First-principles data

Q: What does DD-r²SCANH give for TeAsBr in P3m1, #156?
A: The theoretical electronic band gap is 1.46 eV.

Q: What does DFT-PBEsol give for Ba2Pt3CuSn4 in P-4m2, #115?
A: The lowest zone-center optical phonon frequency (negative if imaginary) is -43.41 cm^-1.

Task: estimate the DFT-r2SCAN result for CuZnHgBSe4 in I-4, #82 (ε_[100] = -1%, uniaxial).
Answer: effective mass of electrons 0.09 m_0

Q: What does DFT-r2SCAN give for La3RuIn in Fmmm, #69?
A: The mean density of states in a window of roughly ±0.2 eV centred on EF is 0.721 states/eV per atom.

Q: What does DFT-HSE06 give for V6NiPd in Pm-3, #200?
A: The mean density of states in a window of roughly ±0.2 eV centred on EF is 0.769 states/eV per atom.

Task: estimate the DFT-PBEsol result for Pt7Pd2 in P-62m, #189.
Answer: incompressibility 263 GPa

Task: estimate the DFT-PBEsol result for Mn4Fe3Ni in Fmmm, #69.
Answer: lattice constant a 5.483 Å, b-axis length 7.866 Å, unit cell dimension c 7.989 Å, crystallographic density Dx 8.596 g cm⁻³ and average nearest-neighbor distance 2.397 Å

Q: What does bond-order (force field) give for wurtzite gallium arsenide (under biaxial strain of +3% in the (11-20) plane, other dimensions fixed)?
A: The total energy per atom referenced to zero strain is 21.57 meV atom⁻¹ and the average of the two in-plane principal stresses (tension taken as positive) is 4.776 GPa.

Task: estimate the DFT-r2SCAN result for silver(I) arsenate (Ag3AsO4) in R3c, #161 (ε_[11-20] = +1%, uniaxial).
Answer: V/N 14.5 Å^3/atom
When unstrained Ag3AsO4 (P-43n) is measured, the volume is 14.31 Å³/atom (diffraction).

Task: estimate the DFT-HSE06 result for Nb3VAs4Te4 in C2 (at 8 GPa).
Answer: theoretical electronic band gap 0.00 eV

Task: estimate the PET-OMat-S (machine-learned potential) result for Fe3PtPdNi7 in Fmmm, #69 (Fmmm atomic arrangement with 80% mixed pairs).
Answer: V/N 11.9 Å^3/atom

Task: estimate the DFT-HSE06 result for Li2AgF3 in P-3m1, #164 (external pressure of 3 GPa).
Answer: theoretical electronic band gap 3.95 eV

Q: What does SevenNet-l3i5 (machine-learned potential) give for Mn3Pt2PdNi6 in Pmm2, #25?
A: The E_form is -0.17 eV per atom.

Task: estimate the DFT (LDA) result for ScTaS4 in P2/m, #10.
Answer: lowest zone-center optical phonon frequency (negative if imaginary) -77.86 cm^-1

Task: estimate the DFT-r2SCAN result for Sn2C3 in R3m, #160 (external pressure of 2 GPa).
Answer: mean density of states in a window of roughly ±0.2 eV centred on EF 0.162 states/eV per atom

Task: estimate the DFT-PBEsol result for K2TeI2Br2 in Amm2, #38 (remark: doubtful).
Answer: hole eff. mass (directional harmonic avg.) 2.482 m_0

Task: estimate the RPA@r²SCAN result for Ti4B3C in Pm-3m, #221.
Answer: E_form -0.42 eV per atom

Task: estimate the r²SCAN+D3(BJ) result for C14H8Se2 in Pbca, #61 (external pressure of 1 GPa).
Answer: effective mass of electrons 2.02 m_0

Task: estimate the PET-OMat-S (machine-learned potential) result for NaLiCa2Br6 in R3, #146 (remark: without LO-TO splitting).
Answer: maximum zone-center phonon frequency (no LO-TO splitting) 222 cm^-1

Q: What does sX-LDA give for Zr3TiSe8 in Cmmm, #65 (+3% strain along the [010] axis, no transverse cell relaxation)?
A: The theoretical electronic band gap is 0.30 eV.

Task: estimate the DFT-r2SCAN result for Cr3Cu7 in C2/m, #12 (remark: not the ground state).
Answer: net magnetic moment μ 0.41 μB/atom

Q: What does rVV10 give for oxygen (O) in C2/c, #15?
A: The crystallographic density Dx is 2.071 g cm⁻³, the average nearest-neighbor distance is 1.227 Å, the lattice constant a is 5.338 Å, the b-axis length is 9.555 Å, the unit cell dimension c is 4.297 Å and the cell angle beta (conventional cell) is 110.6 deg.
In experiments on O (solid), the density is 1.568 g/cm³ (0 K).

Task: estimate the OFR2 result for Sb2As2Te3 in Pm.
Answer: theoretical electronic band gap 0.00 eV

Q: What does DFT-r2SCAN give for CsRbAg2Br6 in I-4m2 (remark: doubtful: the cells may differ in a second way, such as a distortion that only some of them made, so their differences needn't come from the stated change)?
A: The V/N is 31.8 Å^3/atom.